First-principles data

At the N12 level, AlCaIrTi (F-43m, #216) shows a bulk modulus of 126 GPa.

At the DFT (PBEsol) level, Bi5GeS4 (I4/m, #87) shows a formation energy of -0.1 eV per atom.

According to r2SCAN meta-GGA, AlCl4Hg2In (Cm, #8) has a calculated smallest direct gap of 1.684 eV.

At the DFT (PBEsol) level, B4Lu2Pd5 (Fmmm, #69) shows a formation energy of -0.4 eV per atom.

At the MACE-MPA-0 (machine-learned potential) level, S3Se3Sn4Zn2 (C2/m, #12) shows a volume of 24 Å³ per atom.

According to MACE-MPA-0 (machine-learned potential), Au3Ga (Immm, #71) (remark: doubtful: it relaxed to a cell whose proportions differ from the given one's by over 8%) has a bulk modulus of 111 GPa.

Experimentally, unstrained MnAlGe (Cu2Sb type, P4/nmm) has an ordered moment of 1.7 μB (for Mn, M(I) site). According to DFT-LDA, Cu2Sb-type manganese aluminum germanide (P4/nmm, #129) (biaxially strained by -2.25% in the (001) plane) has a density of states within about 0.2 eV of the Fermi level of 0.627 states/eV per atom, a spin polarisation near the Fermi level of -48.96 % and a largest spin moment on one atom of 1.712 μB.

According to rSCAN, AuGeRh2 (Fm-3m, #225) has a density of states within about 0.2 eV of the Fermi level of 0.539 states/eV per atom and a mean Fermi velocity of 4.021 10⁵ m/s.

Experimentally, N2 (Pa-3) has an optical gap of 8.5 eV (film, 6 K, VUV absorption). According to r2SCAN+D3(BJ), N (nitrogen) (Immm, #71) (at p = 1.5 GPa) has a calculated smallest direct gap of 7.596 eV.

At the r2SCAN meta-GGA level, FeO3Pt (Cmmm, #65) shows a magnetic moment of 0.6 μB per atom.

According to SevenNet-l3i5+D3(BJ) (machine-learned potential), Ac2HfN2S2 (I4/mmm) has a bulk modulus of 138 GPa.

At the MACE-MPA-0 (machine-learned potential) level, Si7GeSn6 (Imm2) shows an elastic Debye temperature of 262.5 K.

At the r2SCAN meta-GGA level, SbSc4Te4 (C2/m, #12) (uniaxial strain ∥ [001]: -1%) shows a volume of 28 Å³ per atom.

According to DFT (PBEsol), ε-Bi2O3 (Pccn) (-1% uniaxial strain along [100]) has a median energy of the optical transitions of 5.653 eV, an energy relative to the unstrained cell of 0.202 meV/atom and a uniaxial stress, positive in tension of -0.227 GPa.

At the r2SCAN meta-GGA level, NaCuMnSe2 (Cm) (+1.6% biaxial strain in the (001) plane, other dimensions held) shows a calculated band gap of 1.1 eV.

According to r2SCAN meta-GGA, Al3Ni2Pt (P3m1, #156) has a lattice constant a of 2.771 Å, a lattice constant c of 12.09 Å, a density of 8.124 g/cm³, a mean distance to the nearest neighbour of 2.466 Å, a shortest distance from Ni to its first shell of neighbours of 2.412 Å and a longest distance from Ni to its first shell of neighbours of 2.771 Å.

According to HSE06+D3, SeO2 (Pmc21) (+0.75% biaxial strain in the (100) plane) has a calculated band gap of 5.2 eV.

According to SevenNet-l3i5 (machine-learned potential), CsCuSe3U (Cmcm, #63) (biaxially strained by +1.5% in the (100) plane) has an energy relative to the unstrained cell of 2.305 meV/atom and a mean in-plane stress, positive in tension of 0.796 GPa.

According to r2SCAN meta-GGA, AlO4W (Cmmm, #65) (uniaxial strain ∥ [010]: -1.5%) has a density of states within about 0.2 eV of the Fermi level of 0.156 states/eV per atom, an energy relative to the unstrained cell of 2.783 meV/atom and a uniaxial stress, positive in tension of -6.097 GPa.

At the DFT-LDA level, O6SeSrZr (P312, #149) (remark: doubtful: it includes the strain energy of another functional's geometry) shows a formation energy of -2.5 eV per atom.

According to HSE06 hybrid DFT, Cu7Pb (Fm-3m, #225) has a volume of 14 Å³ per atom.

At the DFT (PBEsol) level, AlPt2 (Pmma, #51) (biaxially strained by -1% in the (100) plane) shows a density of states within about 0.4 eV of the Fermi level of 0.240 states/eV per atom, an energy relative to the unstrained cell of 3.688 meV/atom and a mean in-plane stress, positive in tension of -4.108 GPa.

At the rVV10 level, C12H8N2Te4 (P-1) (+2% biaxial strain in the (001) plane) shows a density of states within about 0.4 eV of the Fermi level of 0.108 states/eV per atom, an energy relative to the unstrained cell of 0.838 meV/atom and a mean in-plane stress, positive in tension of 0.453 GPa.

According to PET-OMat-S (machine-learned potential), AsAuC2Ti4 (P-6m2, #187) has a volume of 14 Å³ per atom.

In experiments on WO3 (P21/c), the smallest direct gap is 3.5 eV (direct optical gap, photoelectrochemical). At the HSEsol level, orthorhombic tungsten trioxide (Pbcn, #60) shows a calculated smallest direct gap of 2.705 eV.

According to r2SCAN meta-GGA, O4SnV (Pmc2_1, #26) has a formation energy of -2.1 eV per atom.

Measurements on C20H16Br2 (P-1) find a volume of 10.60 Å³/atom (133 K, diffraction). At the HSE06+D3 level, C20H16Br2 (P-1) shows a volume of 11 Å³ per atom.

Experiment gives C2H6Cl5TaTe (Cmc21) at ambient pressure a volume of 17.25 Å³/atom (100 K, diffraction). According to HSE06+D3(BJ), C2H6Cl5TaTe (Cmc2_1, #36) (at p = 4 GPa) has a volume of 14 Å³ per atom.

At the r2SCAN meta-GGA level, LiNbO3-type zinc metagermanate (R3c, #161) (-2.4% biaxial strain parallel to (11-20), zero out-of-plane strain) shows a mean distance to the nearest neighbour of 1.867 Å, a shortest distance from O to its first shell of neighbours of 1.843 Å and a longest distance from O to its first shell of neighbours of 1.952 Å.

According to SevenNet-0+D3(BJ) (machine-learned potential), CoH6KZn (P312, #149) (with the lattice vectors of RbZnCoH6) (remark: doubtful: it relaxed to a cell whose proportions differ from the given one's by over 8%) has an elastic constant C44 of 11.32 GPa, a Poisson's ratio (Hill average) of 0.286, a longitudinal speed of sound in a polycrystal of 4.548 km/s, a transverse speed of sound in a polycrystal of 2.490 km/s and an elastic Debye temperature of 378.9 K.

According to SG4, Al4As4SeZn (R3m, #160) has an electron effective mass of 0.33 electron masses.

According to MACE-MPA-0 (machine-learned potential), Fe3SnY3 (Cmcm, #63) has a volume of 21 Å³ per atom.